Calculated properties

| compound | space group | case | method | remark | result | measured |
|---|---|---|---|---|---|---|
| AuIn4 | Ccce | +0.75% biaxial strain in the (001) plane | MACE-MPA-0 (machine-learned potential) | - | elastic strain energy 0.402 meV atom⁻¹; mean in-plane stress (negative in compression) 0.333 GPa | - |
| LaH2F | P6/mmm | -2% [11-20] uniaxial strain | PBEsol | - | lowest zone-center optical phonon frequency (negative if imaginary) 36.20 cm^-1; ε∞ (isotropic average) 3.992 | - |
| Ba2In2O5 | Ima2 | -0.75% [100] uniaxial strain | PBE | - | calculated band gap 1.11 eV | Ba2In2O5 (Ima2): optical gap 2.94 eV (at an unstated temperature, by diffuse reflectance spectroscopy, on a polycrystal) |
| Al2InGa3Sb6 | P31m | (0001) biaxial strain, ε∥ = +2.4%, ε⊥ = 0 | PBEsol | - | elastic strain energy 12.30 meV atom⁻¹; mean in-plane stress (negative in compression) 2.676 GPa | - |
| PdAu7 | Cmmm | - | PET-OMAD-S (machine-learned potential) | - | lowest zone-center optical phonon frequency (negative if imaginary) 61.54 cm^-1 | - |
| ordered BaZr0.5Ti0.5O3 | Fm-3m | - | LDA | without LO-TO splitting | maximum zone-center phonon frequency (no LO-TO splitting) 803 cm^-1 | - |
| rock-salt TiN | Fm-3m | - | WC | - | volume 9.4 A^3/atom | volume 9.49 Å³/atom (diffraction) |
| Nb3Cr2N5 | C2/m | (100) biaxial strain, ε = +2.4% | MACE-MPA-0 (machine-learned potential) | - | elastic strain energy 11.00 meV atom⁻¹; mean in-plane stress (negative in compression) 6.877 GPa | - |
| Cd2SbCl | P3m1 | - | PET-OMat-S (machine-learned potential) | without LO-TO splitting | maximum zone-center phonon frequency (no LO-TO splitting) 166 cm^-1 | - |
| SnPtS4 | P2/m | - | PBE+D3(BJ) | - | density 6.105 g/cc; nearest-neighbor distance averaged over all atoms 2.428 angstrom; cell length a 5.302 angstrom; unit-cell parameter b 3.628 angstrom; c-axis lattice parameter 6.251 angstrom; conventional unit cell angle β 90.77 ° | - |
| ordered Ge0.5Si0.5O2 | Cmmm | [001], [100] shear strain component = +1.12% | PBEsol | - | calculated band gap 3.05 eV | - |
| HfGe2SiO8 | Pmmm | - | PBEsol | - | mh* (harmonic average over directions) 1.747 m0 | - |
| ordered AlSe0.5S0.5 | P-6m2 | - | PET-OMAD-S+D3(BJ) (machine-learned potential) | - | lowest zone-center optical phonon frequency (negative if imaginary) -89.18 cm^-1 | - |
| SiC3 | Pmm2 | - | PBE+D3(BJ) | - | cell length a 2.738 angstrom; unit-cell parameter b 6.446 angstrom; c-axis lattice parameter 4.946 angstrom; density 2.439 g/cc; nearest-neighbor distance averaged over all atoms 1.521 angstrom | - |
| TlRbH2 | P4/mmm | - | PBEsol | - | volume 19.5 A^3/atom | - |
| MgPt | Pm-3m | - | r²SCAN+rVV10 | - | calculated band gap 0.00 eV | - |